Computed values

hexagonal Zr6IrBiSb (P-62c, no. 190) / PET-OMat-S (machine-learned potential) / bulk modulus 108 GPa
rhombohedral La2YAlO6 (R-3, no. 148) / DFT-r2SCAN / energy of formation -3.68 eV/atom
TiSe2 (P63mc), +1.6% biaxial strain in the (0001) plane / HSE06+D3(BJ) (remark: doubtful) / calculated smallest direct gap 0.671 eV; vs experiment: TiSe2 (P-3c1): band gap = 0.11 eV (film, 2 layers, 10 K, ARPES)
cubic palladium diselenide (Fd-3m, no. 227) / BLYP (remark: doubtful: it includes the strain energy of another functional's geometry) / energy relative to the Pnnm structure -21.96 meV/atom
cubic NaBaHgBi (F-43m, no. 216), (111) in-plane biaxial strain of +0.5% / DFT-PBEsol / energy relative to the unstrained cell 0.141 meV/atom / mean in-plane stress, positive in tension 0.208 GPa
Y6ScInN8 (P2/m) / GW (G₀W₀@HSE06) / calculated band gap 1.46 eV
trigonal PbBiPO6 (P312, no. 149) / CAM-B3LYP / calculated smallest direct gap 5.074 eV
orthorhombic W3TaB4 (Amm2, no. 38), (100) in-plane biaxial strain of +1% / DFT-r2SCAN / density of states within about 0.2 eV of the Fermi level 0.317 states/eV per atom / energy relative to the unstrained cell 3.966 meV/atom / mean in-plane stress, positive in tension 6.121 GPa
monoclinic Sr3Cd2SnGe (C2/m, no. 12) / DFT-PBEsol (remark: doubtful: it relaxed to a cell whose proportions differ from the given one's by over 8%) / density of states within about 0.4 eV of the Fermi level 0.575 states/eV per atom / energy relative to the Imm2 order -2.379 meV/atom
NbV2CrN4 (Cmmm) / DFT-r2SCAN (remark: doubtful) / volume 9.6 Å³/atom
tetragonal Ni5AlAs (P4/mmm, no. 123) / PBEsol+DMFT / largest lasting moment of a d shell in the paramagnet 0.036 μB / largest instantaneous moment of a d shell 0.990 μB / mass enhancement of the quasiparticles 1.341
trigonal Hg2Zn4SeTe5 (P3m1, no. 156) / Stillinger-Weber (force field) (remark: without LO-TO splitting) / top optical phonon 295 cm-1